[PBEsol+D3(BJ)] tetragonal zinc monosulfide (P4_2/mnm): V/N = 19.7 A^3/atom; vs measured: ZnS (4-layer polytype, P63mc): volume = 19.81 Å³/atom (diffraction)
[HSE06] tetragonal Cu2SnGeP4 (I-4): density of states within about 0.2 eV of the Fermi energy = 0.412 states/eV per atom
[PBEsol+D3(BJ)] rhombohedral SnSbSe3 (R-3): enthalpy of formation = -0.22 eV atom⁻¹
[MN15-L] orthorhombic KSnH (Ama2): m_e* = 0.44 m_e
[SCAN+rVV10] rhombohedral Li4RaSb2 (R-3m): V/N = 25.4 A^3/atom
[PET-OMat-S (machine-learned potential)] hexagonal Hf2VC (P6_3/mmc): enthalpy of formation = -0.27 eV atom⁻¹
[HSEsol] monoclinic lithium platinate (C2/m), 5 GPa: theoretical minimum direct energy gap = 3.794 eV; vs measured: Li2PtO3 (C2/m) at ambient pressure: band gap = 2.3 eV (UV-visible reflectance)
[r²SCAN-L] rhombohedral In3Al2P3As2 (R3m): theoretical VBM–CBM gap = 0.93 eV